{"compound": "monoclinic Co6PtNi", "space_group": "C2/m", "system": "+2.4% uniaxial strain along [100], other dimensions held", "method": "HSE06", "magnetic moment [μB per atom]": 1.63}
{"compound": "triclinic Mg2AgGaTe3Se", "space_group": "P1", "method": "HSE06", "computed band gap [eV]": 1.87}
{"compound": "MgPd2Ga", "space_group": "Fm-3m", "method": "r2SCAN", "computed band gap [eV]": 0.00}
{"compound": "tetragonal Hf3Fe", "space_group": "P4/mmm", "method": "MS0", "density of states within about 0.2 eV of the Fermi level [states/eV per atom]": 0.962, "mean Fermi velocity [10⁵ m/s]": 3.433, "spin polarisation near the Fermi level [%]": 7.31, "largest spin moment on one atom [μB]": 1.102, "energy relative to the Cmcm structure [meV/atom]": -40.41}
{"compound": "tetragonal CaTiO3 perovskite", "system": "+2.4% uniaxial strain along [100], other dimensions held", "method": "GW (G0W0 from r2SCAN)", "computed band gap [eV]": 3.83, "measured": "unstrained CaTiO3 (Pnma): band gap 3.6 eV (approximate)"}
{"compound": "monoclinic CoPtNi4Al8", "space_group": "P2/m", "method": "MACE-MPA-0 (machine-learned potential)", "volume [Å³ per atom]": 13.6}
{"compound": "orthorhombic Co3PtCu2", "space_group": "Amm2", "method": "EAM (force field)", "remark": "without LO-TO splitting", "highest zone-center phonon [cm⁻¹]": 291}
{"compound": "NaCuSe", "space_group": "Cmme", "system": "+2% biaxial strain in the (001) plane", "method": "DD-r2SCANH", "computed band gap [eV]": 3.39}
{"compound": "hexagonal Y3PdNiCuGa3", "space_group": "P-6", "method": "SevenNet-0 (machine-learned potential)", "remark": "doubtful: it relaxed to a cell whose proportions differ from the given one's by over 8%", "lowest optical phonon at the zone centre (negative if imaginary) [cm⁻¹]": 73.72}
{"compound": "CuBi2S3F", "space_group": "P21/m", "system": "-1% uniaxial strain along [010]", "method": "PBEsol", "volume [Å³ per atom]": 19.5}
{"compound": "AgGaS2", "space_group": "R-3m", "method": "r2SCAN", "volume [Å³ per atom]": 20.4, "measured": "AgGaS2 (I-42d): volume 21.15 Å³/atom (diffraction)"}
{"compound": "CdI2-type NiO2", "system": "-1.5% uniaxial strain along [0001]", "method": "r2SCAN+D3(BJ)", "remark": "doubtful", "hole mass (harmonic mean over directions) [m_e]": 3.396}
{"compound": "orthorhombic CrMoPt2Ni12", "space_group": "Cmmm", "method": "PBEsol", "lattice constant a [Å]": 7.027, "lattice constant b [Å]": 10.08, "lattice constant c [Å]": 5.127, "density [g/cm³]": 11.37, "mean distance to the nearest neighbour [Å]": 2.465, "shortest distance from Cr to its first shell of neighbours [Å]": 2.480}
{"compound": "FeCo3Cd4", "space_group": "P4/mmm", "method": "WC", "density of states within about 0.2 eV of the Fermi level [states/eV per atom]": 1.583, "spin polarisation near the Fermi level [%]": -79.86, "largest spin moment on one atom [μB]": 2.525}
{"compound": "Ba4Hg2AsP3", "space_group": "P1", "system": "P1 order with 38% unlike pairs", "method": "HSE06", "volume [Å³ per atom]": 31.1}
{"compound": "cubic TiRuRhB", "space_group": "F-43m", "method": "PBEsol", "remark": "without LO-TO splitting", "highest zone-center phonon [cm⁻¹]": 287}
{"compound": "rhombohedral NaNCO", "space_group": "R3m", "system": "at 12 GPa", "method": "GW (G0W0 from PBE)", "computed smallest direct gap [eV]": 8.077}
{"compound": "monoclinic In4AlPAs4", "space_group": "Cm", "system": "+2% biaxial strain in the (001) plane", "method": "SevenNet-l3i5+D3(BJ) (machine-learned potential)", "energy relative to the unstrained cell [meV/atom]": 5.931, "mean in-plane stress, positive in tension [GPa]": 1.761}
{"compound": "tetragonal Au4In", "space_group": "I4/m", "method": "HSE06", "density of states within about 0.2 eV of the Fermi level [states/eV per atom]": 0.255}
{"compound": "cubic CrFe4Rh", "space_group": "F-43m", "system": "+0.75% biaxial strain in the (001) plane", "method": "PBEsol+DMFT", "largest lasting moment of a d shell in the paramagnet [μB]": 1.492, "largest instantaneous moment of a d shell [μB]": 2.671, "mass enhancement of the quasiparticles": 2.885}
{"compound": "hexagonal ordered AlSb0.5As0.5", "space_group": "P-6m2", "method": "r2SCAN", "computed band gap [eV]": 0.00}
{"compound": "orthorhombic ordered Sn0.5Si0.5C", "space_group": "Pmm2", "method": "r2SCAN+rVV10", "remark": "doubtful", "mean Fermi velocity [10⁵ m/s]": 6.537}
{"compound": "orthorhombic Ga4PAsSb2", "space_group": "Amm2", "system": "at 0.5 GPa", "method": "HSE06", "computed smallest direct gap [eV]": 0.756, "median energy of the optical transitions [eV]": 4.435}
{"compound": "tetragonal Al2SnSe", "space_group": "I-42d", "method": "r2SCAN", "remark": "doubtful", "electron effective mass [electron masses]": 0.11}